Simulation summary

- In3Ga2AsSb4 (R3m): PET-MAD-S 1.6 (machine-learned potential) (remark: without LO-TO splitting) highest zone-center phonon frequency 243 cm-1
- Nb2BC (Amm2, No. 38), at the lattice parameters of V2BC: HSE (remark: without LO-TO splitting) highest zone-center phonon frequency 843 cm-1
- NiCoSe2 (R-3m): GGA-PBEsol (remark: without LO-TO splitting) highest zone-center phonon frequency 319 cm-1
- CdNbPt2 (P4/mmm, No. 123): LDA (remark: without LO-TO splitting) highest zone-center phonon frequency 236 cm-1
- Zn4SiGeO8 (F-43m, No. 216): r²SCAN (remark: without LO-TO splitting) highest zone-center phonon frequency 797 cm-1
- Sb2B3P4As (R3m, No. 160): GGA-PBEsol (remark: without LO-TO splitting) highest zone-center phonon frequency 734 cm-1
- ZB InP: r²SCAN (remark: without LO-TO splitting) highest zone-center phonon frequency 295 cm-1; vs measured: highest zone-centre phonon = 308.2 cm⁻¹ (zincblende, 4.2 K, quoted from earlier work)
- Hg3ZnSe2Te2 (R3m, No. 160): GGA-PBEsol (remark: without LO-TO splitting) highest zone-center phonon frequency 183 cm-1
- ZrAl3-type Pd3In (I4/mmm), +2% uniaxial strain along [001]: PET-OMat-S (machine-learned potential) (remark: without LO-TO splitting) highest zone-center phonon frequency 191 cm-1
- ordered Ga0.75Al0.25As (Cm, No. 8): GFN1-xTB (tight binding) (remark: without LO-TO splitting) highest zone-center phonon frequency 344 cm-1
- Co3Ga2Ge (Cmmm, No. 65), +1.2% shear deformation between [100] and [001]: MACE-MPA-0 (machine-learned potential) (remark: without LO-TO splitting) highest zone-center phonon frequency 244 cm-1
- Sr2AgAuO4 (C2/m, No. 12): PET-OMat-S (machine-learned potential) (remark: without LO-TO splitting) highest zone-center phonon frequency 536 cm-1